Li2TaSbO6 in R-3 by HSE06@PBE => calculated band gap 4.9 eV
SnCsIBr2 perovskite in P4/mmm by GGA-PBE => calculated band gap 0.5 eV; vs lab value: SnCsIBr2 (alloy, Pm-3m): band gap 1.65 eV (optical absorption onset)
Sn5GeSi4 in Imm2, -3% (001) biaxial strain by DFT-LDA (remark: doubtful: the gap is so narrow that the bands may be crossed or inverted) => calculated band gap 0.0 eV
NaO4I in I41/a by HSE06@PBE => calculated band gap 4.0 eV
NiRu in R-3m, +2% (0001) biaxial strain by GGA-PBEsol => calculated band gap 0.0 eV
cubic perovskite HfPbO3 by HSE => calculated band gap 3.6 eV; vs lab value: HfPbO3 (perovskite, Pbam): band gap 3.4 eV (optical measurement)
Co2GeS2Se in P2_1, +1.2% (010) biaxial strain by GGA-PBEsol (remark: doubtful: the gap is so narrow that the bands may be crossed or inverted) => calculated band gap 0.1 eV
wurtzite SiGe by GW (G₀W₀@PBE) => calculated band gap 0.9 eV; vs lab value: Si0.5Ge0.5 (alloy, amorphous): optical gap 1.43 eV (film, hydrogenated a-Si,Ge:H, about 50 at.% Ge, magnetron sputtered, Tauc plot)
Mg2SSe in P-4m2 by HSE06@PBE => calculated band gap 3.7 eV
LaYSc2O6 in Cm, +2.25% uniaxial strain along [100], other dimensions held by GGA-PBEsol => calculated band gap 3.3 eV
Al2ZnNiBe2 in Pm, 4 GPa by GGA-PBE => calculated band gap 0.0 eV
CdCl2-type NiCl2 in R-3m, -2% biaxial strain in the (0001) plane by LDA (VWN) => calculated band gap 0.5 eV; vs lab value: unstrained NiCl2 (R-3m): band gap 4.7 eV